{"compound": "HfNbO4", "space_group": "Cmmm", "method": "LAK", "remark": "doubtful: it includes the strain energy of another functional's geometry", "energy relative to the P-4m2 phase [meV atom⁻¹]": -78.60}
{"compound": "ordered Mg0.5Zn0.5O", "space_group": "R-3m", "system": "under biaxial strain of -2% in the (0001) plane", "method": "RPBE", "CBM effective mass [m₀]": 0.27}
{"compound": "MgBeSe4", "space_group": "P21/c", "system": "on the lattice of MgBeTe4", "method": "PBE", "mean nearest-neighbour distance [Å]": 2.586, "Se-site bond length averaged over the 4 nearest neighbours [Å]": 2.780}
{"compound": "ilmenite-type LiNbO3", "space_group": "R-3", "system": "at 12 GPa", "method": "HSE06@PBE", "calculated band gap [eV]": 5.7, "experimental value": "LiNbO3 (R3c) at ambient pressure: optical gap = 3.8 eV (optical absorption)"}
{"compound": "ilmenite-type magnesium metagermanate", "space_group": "R-3", "method": "r2SCANh", "calculated band gap [eV]": 5.3, "experimental value": "MgGeO3 (Pbca): optical gap = 5.68 eV (polycrystal, 295 K, diffuse reflectance)"}
{"compound": "ordered AlP0.125As0.875", "space_group": "Pm", "method": "PBE", "E_f [eV atom⁻¹]": -0.5}
{"compound": "hafnium silicate", "space_group": "P2", "method": "PBEsol", "crystal density [g/cm3]": 4.547, "mean nearest-neighbour distance [Å]": 1.709, "unit-cell parameter a [Å]": 5.580, "unit cell dimension b [Å]": 5.764, "lattice constant c [Å]": 9.346, "β angle of the conventional unit cell [degrees]": 99.56, "experimental value": "HfSiO4 (hafnon, I41/amd): density = 6.976 g/cm³ (X-ray)"}
{"compound": "PbRuP2", "space_group": "R3m", "system": "at 8 GPa", "method": "revTPSS", "density of electronic states g(E) within roughly 0.2 eV on either side of the Fermi level [states/eV per atom]": 0.549, "mean Fermi speed [10⁵ m/s]": 4.736}
{"compound": "Zn5S3SeTe", "space_group": "R3m", "system": "under biaxial strain of -1.2% in the (0001) plane", "method": "Stillinger-Weber (force field)", "atomic volume [Å3/atom]": 22}
{"compound": "LaLuGeI2", "system": "free-standing 2D crystal, biaxially strained in plane by -1.2%", "method": "PBEsol", "energy relative to the unstrained structure [meV atom⁻¹]": 2.459, "average in-plane stress σ_2D (+ tensile, − compressive) [N/m]": -1.023}
{"compound": "α-iron", "method": "PBEsol", "atomic volume [Å3/atom]": 11, "experimental value": "volume = 11.78 Å³/atom (diffraction)"}
{"compound": "Mg2ZnO3", "space_group": "I4/mmm", "system": "under biaxial strain of +0.8% in the (001) plane", "method": "GLLB-SC", "CBM effective mass [m₀]": 0.35}